hybrid DFT (HSE06) run on Mg2Sc6CO [Fm-3m] finished: V/N = 18.8 Å3/atom
WC run on Al2N3Sc [I-4m2], at 2.5 GPa finished: V/N = 11.6 Å3/atom
DFT (LDA) run on BrF2Rb [P63/mmc] finished: V/N = 24.5 Å3/atom
SOGGA run on magnesium metasilicate ilmenite, +3% uniaxial strain along [0001] finished: V/N = 9.0 Å3/atom; vs measured: unstrained MgSiO3 (R-3): volume 8.75 Å³/atom (diffraction)
vdW-DF3-opt1 run on Au2BrCs3 [Immm] finished: V/N = 44.8 Å3/atom
PET-OMat-S (machine-learned potential) run on CoIn2Sc3 [P4/mmm], +1.2% biaxial strain in the (110) plane finished: V/N = 20.4 Å3/atom
DFT (r2SCAN) run on AlAsGa4N4 [I-4m2], at 5 GPa finished: V/N = 12.6 Å3/atom
OFR2 run on NbRuTaW [P4mm] finished: V/N = 16.1 Å3/atom
rVV10 run on BrCl2NbO [C2/m], at 8 GPa finished: V/N = 19.7 Å3/atom
HSE06+D3(BJ) run on TiSn3S6Te2 [P3m1], -4.5% uniaxial strain along [11-20] finished: V/N = 22.2 Å3/atom
MACE-MPA-0+D3(BJ) (machine-learned potential) run on NO2PbSb [Ima2] finished: V/N = 14.3 Å3/atom
DFT (PBEsol) run on Nb6TiZr2 [Fmmm], at 3 GPa finished: V/N = 18.0 Å3/atom
DFT (LDA) run on Mg2NiO3 [Immm] finished: V/N = 8.9 Å3/atom
DFT (r2SCAN) run on AgCo4Nb [F-43m] (remark: doubtful) finished: V/N = 12.9 Å3/atom
BEEF-vdW run on AgCuGeS3SeSr [P1], at 8 GPa finished: V/N = 20.0 Å3/atom
DFT (PBEsol) run on AgAsGa2S2 [I-4m2], at 1 GPa finished: V/N = 21.3 Å3/atom